Computed values

We ran BLYP on GaY5N6 (space group P2/m) (remark: doubtful: it includes the strain energy of another functional's geometry) and found that its formation energy is -1.4 eV atom⁻¹.
We ran rVV10 on Bi2S2Te (space group C2/m) (+1.5% uniaxial strain along [100]) (remark: doubtful: it relaxed to a cell whose proportions differ from the given one's by over 8%; without LO-TO splitting) and found that its ω_max(Γ) is 223 cm-1.
We ran SevenNet-l3i5+D3(BJ) (machine-learned potential) on In2K2As2O (space group C2/m) and found that its formation energy is -0.7 eV atom⁻¹.
We ran vdW-DF-C09 on RhCu2 (space group P-3m1) and found that its in-plane ρ_0 × λ (⊥ c) is 6.765 10⁻¹⁶ Ω m² and its c-axis resistivity–mean free path product is 7.986 10⁻¹⁶ Ω m².
We ran r²SCAN on Ti2VSiC4 (space group P3m1) (on the lattice of TaTi2SiC4) (remark: without LO-TO splitting) and found that its ω_max(Γ) is 728 cm-1.
When In2Al5As4P3 (space group R3m) (+1% biaxial strain in the (0001) plane, other dimensions held) is calculated with PBEsol (remark: doubtful), the mean clamped-ion dielectric constant is 9.992 and the static refractive index n(0) averaged over directions is 3.161.
We ran r²SCAN on TiHf2Nb3C3 (space group R3) (on the lattice of TiTa2Nb3C3) and found that its mean NN distance is 2.165 angstrom and its mean Hf-site bond distance (CN = 3) is 2.233 angstrom.
When Y2C electride is calculated with PBEsol, the cell volume per atom is 22 A^3/atom. When it is measured, the volume is 22.71 Å³/atom (diffraction).